{"compound": "Pt-In compound Pt3In", "space_group": "I4/mmm", "lab value": "Pt3In (Pm-3m): volume = 15.86 Å³/atom (diffraction)", "method": "r2SCAN", "cell volume per atom [Å³ per atom]": 16}
{"compound": "WV3S2Se6", "space_group": "P3m1", "method": "r2SCAN+rVV10", "cell volume per atom [Å³ per atom]": 20}